Computed values

Q: What does DFT (LDA) give for a nanosheet of orthorhombic tungsten ditelluride (number of layers: 1)?
A: The vacuum work function is 3.93 eV.
In experiments on WTe2 (Pmn21), the work function is 4.9 eV ((001) face, laser ARPES).

Task: estimate the PBE0@PBE result for a nanosheet of indium monosulfide in #194 (thickness of 2 layers).
Answer: theoretical bandgap energy 2.78 eV
Experimentally, bulk InS (orthorhombic, Pnnm) has a band gap of 1.9 eV.

Task: estimate the DFT-PBEsol result for the Sn_Si defect (next to 2 Pd, 4 Pt and 2 Si) in PtPdSi2 in #26 (doped with 25% tin, biaxially strained by +2.4% in the ordered crystal's own (010) plane).
Answer: near-Fermi-level density of states (DOS, window half-width ≈ 0.4 eV) 0.261 states/eV per atom

Q: What does PET-OMat-S (machine-learned potential) give for Ti4Mn2BeOs in #123?
A: The formation energy referenced to the Fm-3m phases of Ti2MnOs and Ti2MnBe is 14.87 meV/atom.

Q: What does DFT-PBEsol give for the (010) surface of Mg2Cu in Fddd (6.7 Å film)?
A: The vacuum work function is 3.75 eV.

Q: What does DFT-r2SCAN give for the neutral Vac_O defect (site 2 of 3) in GeSi3O8 in #65 (simulation box of 24 atoms)?
A: The theoretical largest eigenvalue gap in the neighborhood of the Fermi level is 3.542 eV and the theoretical gap between the highest occupied and lowest unoccupied levels is 3.542 eV.

Task: estimate the DFT (LDA) result for a slab model of the (110) surface of indium antimonide (ca. 9 Å thick).
Answer: ionization potential 4.82 eV

Task: estimate the HSE06+D3(BJ) result for a nanosheet of rhombohedral antimony selenide in #166 (number of layers: 1).
Answer: conduction band minimum below the vacuum level 4.69 eV
In the lab, Sb2Se3 (Pnma) shows an electron affinity of 4.15 eV.

Q: What does DFT-PBEsol give for the neutral Vac_F defect in Cs2LiGaF6 in #164 (simulation box of 30 atoms)?
A: The total magnetization of the cell is 1 μB and the maximum local spin moment is 0.112 μB.

Task: estimate the DFT-PBEsol result for the neutral Li_Sb defect in hexagonal lithium antimonide in #194 (simulation box of 24 atoms) (remark: doubtful: the moment doesn't fit the electron count, so bands are partly filled on this k-mesh).
Answer: total magnetization of the cell 1.851 μB and maximum local spin moment 0.046 μB

Q: What does DFT-r2SCAN give for the (11-20) surface of α-germanium telluride (d_slab = 10.4 Å)?
A: The γ_surf is 0.34 J/m2.

Q: What does DFT-HSE06 give for rubidium fluorosulfite in #11?
A: The theoretical largest eigenvalue gap in the neighborhood of the Fermi level is 5.768 eV and the theoretical gap between the highest occupied and lowest unoccupied levels is 5.768 eV.

Q: What does GFN1-xTB (tight binding) give for a neutral Ru vacancy in hcp Ru in P63/mmc (36-atom cell, from the pure elements)?
A: The formation energy E_f is 0.79 eV.

Task: estimate the DFT (LDA) result for a sheet of ZrSnS4 in C2/m (3 layers).
Answer: cleavage energy 0.27 J/m2

Q: What does r²SCAN+D4 give for the (110) surface of rock-salt rubidium bromide (d_slab = 9.9 Å) (remark: doubtful: it includes the strain energy of another functional's geometry)?
A: The γ_surf is 0.25 J/m2.

Task: estimate the DFT-r2SCAN result for the (11-20) surface of Au3AgIn in P3m1 (4.6 Å film).
Answer: vacuum work function 4.74 eV

Q: What does MS2 give for the (110) surface of zinc-blende gallium phosphide in #216 (d_slab = 5.8 Å)?
A: The conduction band minimum below the vacuum level is 5.08 eV.
Measurements on it find an electron affinity of 3.74 eV ((110) face, photoemission ionisation energy less the band gap).

Task: estimate the PBEsol+D3(BJ) result for the (10-10) surface of wurtzite gallium antimonide in #186 (d_slab = 7.5 Å).
Answer: ionization potential 4.47 eV
As measured, GaSb (F-43m) has an ionisation energy of 4.76 eV.

Task: estimate the DFT-PBEsol result for the neutral Vac_Se defect in LiSbSe2 in #166 (simulation box of 28 atoms).
Answer: theoretical largest eigenvalue gap in the neighborhood of the Fermi level 0.668 eV and theoretical gap between the highest occupied and lowest unoccupied levels 0.668 eV

Q: What does DFT (LDA) give for a nanosheet of 1T-Sc2CCl2 in #164 (thickness of 2 layers)?
A: The conduction band minimum below the vacuum level is 5.37 eV.

Task: estimate the DFT-PBEsol result for the (001) surface of beta-lanthanum (d_slab = 10.3 Å).
Answer: vacuum work function 2.79 eV
Measurements on La (P63/mmc) find a work function of 3.5 eV (photoelectric measurement).

Q: What does DFT (LDA) give for CoZn4O5 in #71 (remark: doubtful: it includes the strain energy of another functional's geometry)?
A: The formation energy is -1.34 eV atom⁻¹.

Task: estimate the PBE+D3(BJ) result for a sheet of HfVSe4 in P2/m (1 layer).
Answer: magnetization M 0.19 μB per atom

Task: estimate the DFT-r2SCAN result for N substituting for O (site 6 of 6) in InGa3O6 in Cm (1 in 18).
Answer: lattice parameter along the a axis 12.63 Å, cell length b 3.135 Å, lattice parameter c 5.955 Å, mean dopant-site bond length (CN = 3) 1.958 Å and change in average atomic volume 0.825 %

Task: estimate the DFT-PBEsol result for Li3Al2GaO6 in #12.
Answer: hole effective mass mh* harmonically averaged over directions 1.323 m0 and formation energy referenced to the R-3m phases of LiAlO2 and LiGaO2 7.521 meV/atom

Task: estimate the DFT-r2SCAN result for a neutral Ru-on-Ti antisite in TiNbRu4Al2 in R-3m (32-atom cell) (remark: doubtful).
Answer: near-Fermi-level density of states (DOS, window half-width ≈ 0.4 eV) 0.449 states/eV per atom

Task: estimate the DFT (LDA) result for the Ga_Ti defect in cubic perovskite strontium titanate (site fraction 1/8).
Answer: lattice parameter along the a axis 3.854 Å, mean dopant-site bond length (CN = 6) 1.950 Å and change in average atomic volume -0.041 %

Q: What does GFN1-xTB (tight binding) give for spinel LiTi2O4?
A: The mean atomic volume is 8.0 A^3/atom.
When it is measured, the volume is 10.55 Å³/atom (diffraction).

Task: estimate the PBE+D3(BJ) result for a nanosheet of W2SSe3 in #10 (number of layers: 1).
Answer: theoretical minimum vertical band gap 1.672 eV

Q: What does DFT-PBE give for BaSrPt2As2 in P-3m1 (remark: doubtful)?
A: The near-Fermi-level density of states (DOS, window half-width ≈ 0.4 eV) is 0.489 states/eV per atom.

Task: estimate the DFT-PBE result for tungsten in #229.
Answer: mean atomic volume 16.2 A^3/atom
When W (Im-3m) is measured, the volume is 15.85 Å³/atom (diffraction).

Q: What does r²SCAN+rVV10 give for the (11-20) surface of MgZnO2 in #160 (d_slab = 6.5 Å)?
A: The γ_surf is 1.47 J/m2.